DFT results

trigonal Cd2STe (No. 156) | DFT-HSE06 | computed band gap Eg: 0.93 eV
TaCo3 (R-3m) | DFT-PBE | computed band gap Eg: 0.00 eV
trigonal InAlN2 (No. 156) | HSE06@PBE | computed band gap Eg: 1.69 eV; vs observed: Al0.5In0.5N (alloy, wurtzite, P63mc): optical gap = 2.56 eV (film, sputtered on sapphire, degenerate n-type 10^20-10^21 cm-3, Burstein-Moss shifted)
cubic zinc(II) sulfate (ZnSO4) (No. 216) | HSE06@PBE | computed band gap Eg: 6.21 eV
cubic Ba2BiTaS6 (No. 225) | HSE06@PBE | computed band gap Eg: 2.08 eV
InGa5Te6, sheet | DFT-PBEsol | computed band gap Eg: 1.42 eV
cubic Ca3NCl3 (No. 221), at 2 GPa | HSE06@PBE | computed band gap Eg: 2.72 eV
orthorhombic Rb2Bi3 (No. 69) | DFT (LDA) | computed band gap Eg: 0.00 eV
trigonal TiTaNbN3 (No. 156) | BLYP | computed band gap Eg: 0.00 eV
Ta2In3 (P4/m) | DFT-PBE | computed band gap Eg: 0.00 eV
tetragonal RuPtGeSi (No. 99) | DFT-PBEsol | computed band gap Eg: 0.00 eV
orthorhombic TiSnS4 (No. 74), +1% uniaxial strain along [100] | DFT-PBE | computed band gap Eg: 0.00 eV
hexagonal GeSiO4 (No. 173), at 3 GPa | PBE0@PBE | computed band gap Eg: 7.01 eV
cubic SrTiO3 (Pm-3m), -1.5% biaxial strain in the (111) plane | DFT-HSE06 | computed band gap Eg: 3.32 eV; vs observed: unstrained SrTiO3 (cubic perovskite, Pm-3m): band gap = 3.2 eV
rhombohedral diantimony tritelluride (Sb2Te3) (No. 166), at 8 GPa | PBE+D3 | computed band gap Eg: 0.00 eV; vs observed: Sb2Te3 (tetradymite, R-3m) at ambient pressure: band gap = 0.3 eV (298 K)
mullite-type Bi2Al4O9, +4.5% shear strain between [001] and [010] | HSE06@PBE | computed band gap Eg: 3.99 eV
orthorhombic vanadium(IV) oxide (VO2) (No. 26), on the lattice of MnO2 | revTPSS | computed band gap Eg: 0.00 eV; vs observed: unstrained VO2 (phase not stated): band gap = 0.61 eV (semiconducting phase, from analysis of transport data, electrical measurements)
orthorhombic Ta5NbC3N3 (No. 44) | AM05 | computed band gap Eg: 0.00 eV
monoclinic Zr4S5Se3 (No. 8) | DFT-PBEsol (remark: doubtful: the gap is so narrow that the bands may be crossed or inverted) | computed band gap Eg: 0.03 eV
trigonal Ag2CdSn (No. 156), +3% biaxial strain in the (10-10) plane, other dimensions held | DFT-PBE | computed band gap Eg: 0.00 eV
rhombohedral Cs2FCl (No. 166) | HSE06@PBE | computed band gap Eg: 6.27 eV
monoclinic CdMnTe2 (No. 8) | DFT-HSE06 | computed band gap Eg: 2.28 eV; vs observed: CdMnTe2 (alloy, F-43m): band gap = 2.1 eV (293 K, optical absorption edge)
trigonal Te (P3221), -2.25% biaxial strain in the (0001) plane, other dimensions held | vdW-DF2 (remark: doubtful: it relaxed to a cell whose proportions differ from the given one's by over 8%) | computed band gap Eg: 0.22 eV; vs observed: unstrained Te (P3121): band gap = 0.33 eV
rhombohedral BaAl2ZrO6 (No. 155), at 1.5 GPa | DFT-PBEsol | computed band gap Eg: 3.08 eV
Hf2Si2SeS (P4mm), +1.5% uniaxial strain along [001], other dimensions held | DFT-HSE06 | computed band gap Eg: 0.00 eV
orthorhombic Hf2ZrTiO8 (No. 21), +1.5% biaxial strain in the (001) plane | DFT-HSE06 | computed band gap Eg: 4.66 eV
trigonal Hf3TiAl2C2 (No. 156), +1.5% biaxial strain in the (10-10) plane | vdW-DF-C09 | computed band gap Eg: 0.00 eV
trigonal lithium calcium aluminium fluoride (LiCaAlF6) (No. 149) | GW (G0W0 from PBEsol) | computed band gap Eg: 11.97 eV; vs observed: LiCaAlF6 (P-31c): band gap = 12.65 eV (single crystal, synchrotron VUV reflection and luminescence excitation spectra)
V2CrFe (P4/mmm) | DFT-PBE | computed band gap Eg: 0.00 eV
ScAlN2 (P-4m2) | GW (G0W0 from PBE) | computed band gap Eg: 3.12 eV
KTaO3 (Pm-3m), -0.8% biaxial strain in the (001) plane | GW (G0W0 from LDA) | computed band gap Eg: 3.62 eV; vs observed: unstrained KTaO3 (perovskite, Pm-3m): band gap = 3.5 eV
Hf3Zr4Ge (Pmm2) | r2SCAN+rVV10 | computed band gap Eg: 0.00 eV